Simulation summary

[DFT-r2SCAN] CaThI6 (C2/m, no. 12) (remark: doubtful: it includes the strain energy of another functional's geometry): formation energy per atom = -1.74 eV/atom
[MS0] InGa2As3 (Pmm2), neutral Ga vacancy (site 3 of 3), 24-atom cell, from the pure elements (remark: doubtful: it includes the strain energy of another functional's geometry): energy of formation = 3.30 eV
[WC] SnGePb6 (P-42m) (remark: doubtful: it includes the strain energy of another functional's geometry): formation energy per atom = 0.28 eV/atom
[RS-DDH] LiO (dilithium peroxide) (C2/m, no. 12), Mg dopant on a Li site (Mg_Li), 6.25% Mg doping: computed largest gap near EF = 5.092 eV, computed occupied-unoccupied gap = 5.092 eV, total magnetization of the cell = 1 μB, largest local magnetic moment (spin contribution) = 0.503 μB; vs measured: undoped LiO (P63/mmc): optical gap 3.0 eV (powder, 295 K, UV/Vis diffuse reflectance)
[DFT-HSE06] Ba2HfS2Se2(100) (I4/mmm, no. 139), t_film = 9.8 Å: electron affinity = 2.94 eV
[r2SCAN+SOC] Ba4Bi2S(001) (C2/m, no. 12), t_film = 8.4 Å: computed direct gap Eg,dir = 0.650 eV
[DFT-r2SCAN] Sc4Au3Sn (R-3m): average DOS within approximately ±0.2 eV of the Fermi level = 0.544 states/eV per atom
[DFT-PBEsol] In6AlSb7 (P1), Cd substituting for In (site 3 of 3), 1 in 12: a-axis lattice constant = 6.450 Å, lattice parameter b = 7.901 Å, unit-cell parameter c = 10.21 Å, doped-site bond distance d_avg, averaged over the 4 nearest neighbours = 2.780 Å, per-atom volume change ΔV/V0 = -0.844 %
[r2SCAN+D3(BJ)-ATM+SOC] Mg3ZnO4 (Imm2, no. 44), Hg dopant on a Zn site (Hg_Zn), substitution level 1/8: computed largest gap near EF = 2.450 eV, computed occupied-unoccupied gap = 2.450 eV
[PET-MAD-S 1.6 (machine-learned potential)] Hf6ZrN7 (C2/m, no. 12), neutral Zr-on-Hf antisite defect (Zr_Hf) (site 3 of 3), 42-atom cell, chemical potentials of the pure elements: energy of formation = -0.21 eV
[SevenNet-l3i5 (machine-learned potential)] Ta2Pd3 (I4/mmm, no. 139) (remark: without LO-TO splitting): ω_max(Γ) = 183 cm⁻¹
[DFT-HSE06] orthorhombic tritantalum pentanitride, Zr dopant on a Ta site (Zr_Ta) (site 2 of 2), substitution level 1/18: ΔE_sub = 1.08 eV